r2SCAN run on rock-salt TiN [Fm-3m] finished: V/N = 9.5 Å³ per atom; vs experimental value: volume = 9.51 Å³/atom (diffraction)
r2SCAN run on Na2MgGeO4 [Pc] finished: V/N = 13.3 Å³ per atom
revTPSS run on ordered FeGa0.25Al0.75 [P2/m] finished: V/N = 11.7 Å³ per atom
r2SCAN run on Ti2Cu3 [I4/mmm] finished: V/N = 13.6 Å³ per atom; vs experimental value: volume = 13.77 Å³/atom (diffraction)
r2SCAN run on AuCu3-type LaPd3 finished: V/N = 18.6 Å³ per atom; vs experimental value: volume = 18.85 Å³/atom (diffraction)
r2SCAN run on Tl2BaTe2 [R-3m] finished: V/N = 39.6 Å³ per atom
r2SCAN run on Zr2CoSi2 [C2/m] finished: V/N = 16.0 Å³ per atom
r2SCAN run on BaLa2PtO5 [P4/mbm] finished: V/N = 15.8 Å³ per atom; vs experimental value: volume = 15.73 Å³/atom (diffraction)
r2SCAN run on TiMoC2 [R-3m] finished: V/N = 10.2 Å³ per atom
r2SCAN run on Dy2CuGe4O12 [P-1] finished: V/N = 13.2 Å³ per atom; vs experimental value: volume = 13.24 Å³/atom (diffraction)
r2SCAN run on YFeO3 [R-3c] finished: V/N = 11.2 Å³ per atom; vs experimental value: YFeO3 (Pnma): volume = 11.19 Å³/atom (diffraction)
r2SCAN run on Nd11Cu4In9 [Cmmm] finished: V/N = 26.2 Å³ per atom
r2SCAN+rVV10 run on Ca3In2As4 [Pnnm] finished: V/N = 25.5 Å³ per atom
r2SCAN+rVV10 run on CaCuSb [P63/mmc] finished: V/N = 23.0 Å³ per atom; vs experimental value: volume = 23.29 Å³/atom (diffraction)
r2SCAN0 run on antifluorite Mg2Ge finished: V/N = 21.3 Å³ per atom
r2SCAN run on Ti6AuGa5 [Immm] finished: V/N = 15.7 Å³ per atom
r2SCAN run on NiRh3Zn4 [P4/mmm] finished: V/N = 12.9 Å³ per atom
r2SCAN run on Zr5Bi [R32] finished: V/N = 23.5 Å³ per atom
r2SCAN+rVV10 run on CsLiCdTe2 [I-4m2] finished: V/N = 33.3 Å³ per atom
r2SCAN+U run on V6O13 [C2/m] finished: V/N = 11.4 Å³ per atom; vs experimental value: volume = 11.49 Å³/atom (diffraction)
r2SCAN+U run on CuMn2O6 [P-31m] finished: V/N = 9.4 Å³ per atom
r2SCAN run on YZr5N6 [P-3m1] finished: V/N = 12.4 Å³ per atom
r2SCAN run on WFe2 Laves phase finished: V/N = 12.9 Å³ per atom
r2SCAN run on Fe2Pt3 [Fdd2] finished: V/N = 14.5 Å³ per atom